Calculated properties

PBEsol run on zirconium titanium germanide (ZrTiGe) in P6̄2m, #189, at 5 GPa finished: volume per atom = 17.5 Å³/atom
MACE-MPA-0 (machine-learned potential) run on BaSr2MgTe4 in P2/m finished: volume per atom = 36.8 Å³/atom
rev-vdW-DF2 run on N in C2/m, #12, at 1 GPa finished: volume per atom = 17.5 Å³/atom
PET-OMat-S (machine-learned potential) run on distorted 1T-NbTe₂, -1% biaxial strain in the (100) plane finished: volume per atom = 26.9 Å³/atom [observed: unstrained NbTe2 (C2/m): volume = 26.20 Å³/atom (diffraction)]
r2SCAN run on In₂CrTeO₈ in Cmmm, #65 finished: volume per atom = 11.8 Å³/atom
CHGNet 0.3.0+D3(BJ) (machine-learned potential) run on AgGaP₂Se₆ in P3̄1c, #163, -1% biaxial strain in the (0001) plane finished: volume per atom = 21.6 Å³/atom [observed: unstrained AgGaP2Se6 (P-31c): volume = 23.44 Å³/atom (diffraction)]
PET-MAD-S 1.6 (machine-learned potential) run on Zn₃Se₂Te in I4̄m2, #119, +3% uniaxial strain along [100] finished: volume per atom = 24.9 Å³/atom
rVV10 run on zirconium tantalum tin sulfide (ZrTaSnS₆) in Cm, #8 finished: volume per atom = 22.6 Å³/atom
PET-OMat-S (machine-learned potential) run on MoWIr4Cd2 in P4/mmm finished: volume per atom = 16.1 Å³/atom
LDA run on InAl₅PSb₅ in P3m1, #156 finished: volume per atom = 28.1 Å³/atom
MACE-MPA-0 (machine-learned potential) run on Sr₂CdO₂I₂ in C2/m, #12 finished: volume per atom = 26.9 Å³/atom
HISS run on iron ruthenium silicide (Fe₅Ru₄Si₃) in Imm2, #44 finished: volume per atom = 12.3 Å³/atom
PBEsol run on intermetallic W₄IrPt₃ in Fmm2, #42, +0.8% uniaxial strain along [010] finished: volume per atom = 15.0 Å³/atom
HSE06 run on Rh2Pt2Ni3Al7 in P4/mmm finished: volume per atom = 12.9 Å³/atom
MACE-MPA-0 (machine-learned potential) run on Hf₄Ti₂SiGe₃ in Amm2, #38, -1.2% uniaxial strain along [100] finished: volume per atom = 17.6 Å³/atom
PBEsol run on anti-NiAs-type NbN, -1.5% uniaxial strain along [11-20] finished: volume per atom = 10.4 Å³/atom [observed: unstrained NbN (P63/mmc): volume = 10.55 Å³/atom (diffraction)]